DFT results

According to r2SCAN+rVV10, monoclinic TaRhTe2 (P21/c) has a calculated band gap of 0.00 eV.
At the hybrid DFT (HSE06) level, a random alloy of V0.75Fe1.25O3 (R-3c) shows a calculated band gap of 2.02 eV.
According to hybrid DFT (HSE06), a randomly substituted solid solution of GaP1−xAsx (x = 0.509) (F-43m) has a calculated band gap of 2.02 eV.
At the hybrid DFT (HSE06) level, a random alloy of LaV0.875Y0.125O3 (P21/c) shows a calculated band gap of 2.42 eV.
According to hybrid DFT (HSE06), a randomly substituted solid solution of AlxSc1−xN (x = 0.933) (P63mc) has a calculated band gap of 5.49 eV.
At the hybrid DFT (HSE06) level, a randomly substituted solid solution of WxRh1−xO2 (x = 0.5) (P42/mnm) shows a calculated band gap of 0.41 eV.
At the hybrid DFT (HSE06) level, a randomly substituted solid solution of LuNixMn1−xO3 (x = 0.25) (P21/c) shows a calculated band gap of 1.47 eV.
According to hybrid DFT (HSE06), a random alloy of Cd0.932Ge0.068Se (P63mc) has a calculated band gap of 1.13 eV.
At the hybrid DFT (HSE06) level, a random alloy of PtSeS (P-3m1) shows a calculated band gap of 0.67 eV.
At the r2SCAN+rVV10 level, BeSnF4 (P21/m) shows a calculated band gap of 4.83 eV.
According to r2SCAN+rVV10, Ba3Pd (Cmcm) has a calculated band gap of 0.00 eV.
According to r2SCAN+U, monoclinic YFe2O4 (C2/m) has a calculated band gap of 0.00 eV.
As measured, GaP0.25As0.75 (alloy, F-43m) has a band gap of 1.72 eV (film, photoluminescence). At the hybrid DFT (HSE06) level, a randomly substituted solid solution of GaP1−xAsx (x = 0.75) (P63mc) shows a calculated band gap of 1.60 eV.
According to hybrid DFT (HSE06), a randomly substituted solid solution of (GaxSb1−x)2O3 (x = 0.9375) (C2/m) has a calculated band gap of 2.23 eV.
At the hybrid DFT (HSE06) level, a randomly substituted solid solution of Sr2.25Ca0.75SiO (Pnma) shows a calculated band gap of 0.64 eV.
At the hybrid DFT (HSE06) level, a randomly substituted solid solution of Cu2Cd0.25Zn0.75GeSe4 (I-42m) shows a calculated band gap of 0.82 eV.
At the hybrid DFT (HSE06) level, a randomly substituted solid solution of CuScxGa1−xO2 (x = 0.633) (R-3m) shows a calculated band gap of 3.25 eV.
According to r2SCAN+rVV10, Ca4O3(OH)2 (P-3m1) has a calculated band gap of 4.62 eV.
At the DFT (r2SCAN) level, monoclinic Sc5GeSe5 (C2/m) shows a calculated band gap of 0.00 eV.
In the lab, YbFe2Ge2 (I4/mmm) shows a band gap of 0 eV (a metal, no gap). At the DFT (r2SCAN) level, tetragonal YbFe2Ge2 (I4/mmm) shows a calculated band gap of 0.00 eV.
As measured, SrHfO3 (Pnma) has a band gap of 6.1 eV (film, spectroscopic ellipsometry). At the DFT (r2SCAN) level, SrHfO3 (Pnma) shows a calculated band gap of 4.78 eV.
At the hybrid DFT (HSE06) level, a randomly substituted solid solution of ScxY1−xAlO3 (x = 0.875) (Pnma) shows a calculated band gap of 6.56 eV.
At the hybrid DFT (HSE06) level, a randomly substituted solid solution of (ZnxMg1−x)2PN3 (x = 0.75) (Cmc21) shows a calculated band gap of 4.41 eV.
According to hybrid DFT (HSE06), a randomly substituted solid solution of GexPt1−xO2 (x = 0.75) (P42/mnm) has a calculated band gap of 3.10 eV.